[DFT (PBE)] CdZn₅O₆ (Cm, no. 8), (010) plane strained biaxially by -1.5%: E_strain = 3.099 meV per atom, ⟨σ∥⟩ (tension positive) = -2.409 GPa
[optB88-vdW] Ta (Im-3m), +3% biaxial strain in the (110) plane: cell volume per atom = 19 Å³/atom; vs observed: unstrained Ta (Im-3m): volume = 18.01 Å³/atom (diffraction)
[PBE+D3(BJ)] Al4PAs3 (Pmm2) (remark: doubtful: it includes the strain energy of another functional's geometry): heat of formation = -0.5 eV/atom
[DFT (PBEsol)] NiCu₂Al (R3m, no. 160): cell volume per atom = 12 Å³/atom
[RPBE] TiNbN₂ (P4/mmm, no. 123): heat of formation = -1.4 eV/atom
[PBE+D3(BJ)] HfZrSn₃S₅Se₅ (P3m1, no. 156): computed E_gap = 0.4 eV
[GFN1-xTB (tight binding)] TiO₂ (Fd3̄m, no. 227), (110) plane strained biaxially by -0.75%: computed E_gap = 3.2 eV; vs observed: TiO2 (TiO2(B)): band gap = 3.0 eV (n-type)
[DFT (PBEsol)] WMo₃N₄ (P6̄m2, no. 187), shear strain of +3.6% between the [112̄0] and [11̄00] directions: mean density of states in a window of roughly ±0.2 eV centred on EF = 0.362 states/eV per atom, E_strain = 8.760 meV per atom, σ_shear = 7.888 GPa
[PBE+D3(BJ)] MgSnO₂ (P4mm, no. 99), at 2 gigapascals: computed minimum direct band gap = 1.751 eV
[r2SCAN meta-GGA] HgP4 (P21/c): mass density = 4.960 g/cm³, mean NN distance = 2.244 angstrom, cell length a = 5.507 angstrom, unit cell dimension b = 5.257 angstrom, cell length c = 7.834 angstrom, β (conventional cell) = 106.7 deg
[DFT (PBE)] Cu (Fm-3m): cell volume per atom = 12 Å³/atom; vs observed: volume = 11.81 Å³/atom (diffraction)
[DFT-LDA] Ge₂Sb₂S₅ (Cm, no. 8) (remark: doubtful: it includes the strain energy of another functional's geometry): heat of formation = -0.3 eV/atom